First-principles data

Cd3Zn2Te5 (space group I-4m2, no. 119) / r²SCAN / V/N 32.5 Å3/atom
MgAu4CuAl2 (space group R-3m) / PBEsol / V/N 15.7 Å3/atom
InGa3AlP3As2 (space group C222, no. 21) / PBEsol (remark: doubtful: it relaxed to a cell whose proportions differ from the given one's by over 8%) / V/N 22.2 Å3/atom
Ga2SeS (space group Imm2) / PET-OMat-S+D3(BJ) (machine-learned potential) / V/N 23.0 Å3/atom
LaYFe2CSi2 (space group Cm, no. 8) / r²SCAN / V/N 16.5 Å3/atom
Sr3CaAl4O10 (space group P1, no. 1) / rigid-ion Morse (force field) / V/N 12.3 Å3/atom
LaCuO3 (space group P21/c, no. 14) / r²SCAN / V/N 15.0 Å3/atom [measured: LaCuO3 (P4/mmm): volume 11.59 Å³/atom (diffraction)]
ScRhAs (space group P-62m, no. 189) / MACE-MPA-0 (machine-learned potential) / V/N 16.6 Å3/atom
Sr2Cu2ScAlN2 (space group Imma) / r²SCAN / V/N 18.6 Å3/atom
AlBN2 (space group P-4m2, no. 115) / PBEsol / V/N 8.0 Å3/atom
Fe3CoNi12 (space group Amm2, no. 38) / EAM (force field) / V/N 11.0 Å3/atom
Mn3Cr7FeSi5 (space group R3m, no. 160) / MACE-MPA-0 (machine-learned potential) / V/N 11.3 Å3/atom
LuRe2 (space group P63/mmc) / PBEsol / V/N 17.6 Å3/atom
KRb2Ag3O6 (space group P2/m, no. 10) / PBEsol / V/N 16.6 Å3/atom
RuRh2 (space group P-3m1, no. 164) / PET-MAD-S 1.6 (machine-learned potential) / V/N 13.6 Å3/atom
Cd3SSeTe (space group Cc, no. 9) / HSE06 / V/N 29.7 Å3/atom
AuCu2Sn3 (space group P-3m1) / r²SCAN / V/N 20.0 Å3/atom
Ba2PbCaSe3S (space group P1, no. 1) / HSE06 / V/N 31.2 Å3/atom
YLuNi8Cd2 (space group P-4m2, no. 115) / BEEF-vdW / V/N 14.6 Å3/atom
YSc5S6 (space group C2/m) / r2SCAN+SOC / V/N 18.3 Å3/atom
BiSb2Te4 (space group R-3m, no. 166) / r2SCAN+D3(BJ) / V/N 32.8 Å3/atom
Zr4CoNiPt2 (space group Pm, no. 6) / PBEsol / V/N 17.4 Å3/atom
CsRbLa2O4 (space group P-6m2, no. 187) / PBEsol / V/N 19.9 Å3/atom
Hf4CuAg3Ge8 (space group I-42m, no. 121) / PET-OMAD-S (machine-learned potential) / V/N 16.9 Å3/atom
CuInTeS (space group Cc, no. 9) / optPBE-vdW / V/N 26.6 Å3/atom
Y5NiAu4 (space group P4/mmm) / r²SCAN / V/N 22.3 Å3/atom
CdGePAs (space group Cc, no. 9) / PBEsol / V/N 23.5 Å3/atom
CaLa2RhO6 (space group R-3, no. 148) / SevenNet-0 (machine-learned potential) / V/N 14.1 Å3/atom
Rb2ZrBrCl5 (space group I4mm, no. 107) / PBEsol / V/N 29.5 Å3/atom
GaAlAsSb (space group Pmm2, no. 25) / r²SCAN / V/N 25.8 Å3/atom
Y4Ga2Sn3Ge (space group Cm, no. 8) / MACE-MPA-0 (machine-learned potential) / V/N 24.9 Å3/atom
CaBiBS4 (space group C2/m) / LDA / V/N 21.6 Å3/atom